triclinic YInSiGeO7 in P1 / DFT-PBEsol / compression modulus 132 GPa
kesterite Cu2CdGeS4 / DFT-HSE06 / calculated band gap E_g 1.76 eV; vs experiment: Cu2CdGeS4 (orthorhombic wurtzite-like, Pmn21): band gap 2.05 eV (quoted from earlier experiment)
trigonal ScZn2 in P-3m1 / vdW-DF3-opt2 / formation energy from the elements -0.34 eV per atom
orthorhombic SnTe in Cmc21 / r²SCAN+rVV10 / average volume per atom 32.3 Å³/atom; vs experiment: SnTe (Fm-3m): volume 31.45 Å³/atom (diffraction)
Ga7P2As2Sb3 in R3m / DFT (LDA) / calculated band gap E_g 0.00 eV
monoclinic Li2Ba2ZrS5 in C2/m, -1% (001) biaxial strain / DFT-HSE06 / calculated band gap E_g 1.90 eV
cubic ZrSnPt6 in Fm-3m / TM / average volume per atom 16.1 Å³/atom
HfZr2Cu in P4/mmm, +0.8% biaxial strain in the (001) plane / DFT-r2SCAN / strain along the (001) plane normal -0.919 %
tetragonal TaAsO5 in P4/nmm / DFT (LDA) / effective mass of electrons 0.80 m₀
tetragonal Mg2WRh3 in P4/mmm / WC / average volume per atom 14.8 Å³/atom
tetragonal Zr4IrGa in I422 / r²SCAN+SOC / formation energy from the elements -0.60 eV per atom
monoclinic K2PdO3 in C2/m / DFT-PBEsol / lowest ω_opt(Γ) (< 0 if imaginary) 48.89 cm⁻¹
monoclinic ordered Zn0.75Cd0.25S0.25Te0.75 in Cm / DFT-HSE06 / m_h* (harmonic average over directions) 0.276 m₀ / VRH shear modulus G 22.94 GPa / VRH-averaged elastic modulus E 59.73 GPa / highest Gamma-point phonon wavenumber of the calculated cell 277.4 cm⁻¹ / Zn4STe3–Cd4STe3 mixing energy (I-42m endmembers as reference) 5.753 meV/atom / Poisson's ratio ν_H in the Hill approximation 0.302
tetragonal LaMn2AlGaC in P4mm / DFT-HSE06 (remark: doubtful) / single-crystal elastic constant C44 76.24 GPa / Poisson's ratio ν_H in the Hill approximation 0.204 / isotropic aggregate V_P 5.533 km/s / isotropic aggregate V_S 3.374 km/s / Debye temperature Θ_D from the average sound velocity 433.5 K
hexagonal BaGa2O4 in P6322 / DFT-PBEsol / formation energy from the elements -2.25 eV per atom
MnW5Si2 in P-4m2 / DFT-HSE06 (remark: doubtful: a missing or small moment may come from starting with too little spin, or none) / Mn3Si–W3Si mixing energy (Pm-3n endmembers as reference) 222.8 meV/atom
tetragonal TiCu3 in P4/mmm / LDA (VWN) (remark: doubtful) / net magnetization 0.09 μB/atom
tetragonal LaScCu2O2Te2 in P4mm / DFT-PBEsol / effective mass of electrons 0.89 m₀
NiAs-type SnCu / DFT-r2SCAN / unit-cell parameter a 4.143 Å / unit-cell edge length c 5.004 Å / ρ 8.135 g/cm³ / mean nearest-neighbor separation 2.601 Å; vs experiment: a = 4.198, c = 5.096 Å (NiAs type, 298 K)
delafossite PdCoO2 in R-3m / HSE12s (remark: without LO-TO splitting) / top zone-centre optical mode 790 cm⁻¹; vs experiment: highest zone-centre phonon 730 cm⁻¹ (delafossite, single crystal)
rhombohedral NbGaF6 in R-3 / DD-RSH-CAM / calculated band gap E_g 6.81 eV
trigonal SnGeTiO6 in P312, in the unit cell of SnGeSiO6 / GW (G0W0 from PBEsol) / calculated band gap E_g 5.04 eV
calcite (CaCO3), at 7.5 GPa / DFT-r2SCAN / volumetric strain -7.679 %
corundum-type Ir2O3 / r²SCAN+D3(BJ)-ATM / average volume per atom 10.9 Å³/atom
monoclinic FrAu2CuSe2 in C2/m, -2% uniaxial strain parallel to [010] / DFT-r2SCAN (remark: without LO-TO splitting) / top zone-centre optical mode 300 cm⁻¹
monoclinic ordered Ca0.5Sr0.5Au2 in C2/m / DFT-r2SCAN / density of states within about 0.4 eV of the Fermi energy 0.321 states/eV per atom / highest Gamma-point phonon wavenumber of the calculated cell 176.9 cm⁻¹
tetragonal TiSi3C4 in P-4m2 / DFT-r2SCAN (remark: doubtful: two programs disagree under PBEsol) / lattice thermal conductivity κ_⊥ (normal to c) at room temperature 165.2 W/(m·K) / κ_l,avg (300 K, no isotope scattering) 149.7 W/(m·K)
rhombohedral Sn2Si7C in R3m / MACE-MPA-0 (machine-learned potential) / lowest ω_opt(Γ) (< 0 if imaginary) 46.07 cm⁻¹
tetragonal ZnGa2SnN4 in I-42m / TPSS / calculated direct band gap 0.665 eV
Zn2SnSe4 in I-4 / DFT-PBEsol (remark: doubtful) / total (electronic + ionic) dielectric constant 12.1
tetragonal ordered BaAl2Si1.5Ge0.5 in P-4m2 / DFT-HSE06 / lowest ω_opt(Γ) (< 0 if imaginary) 64.97 cm⁻¹
rhombohedral ordered Ga0.4Al0.6P0.6As0.4 in R3m / SevenNet-l3i5 (machine-learned potential) / average volume per atom 21.8 Å³/atom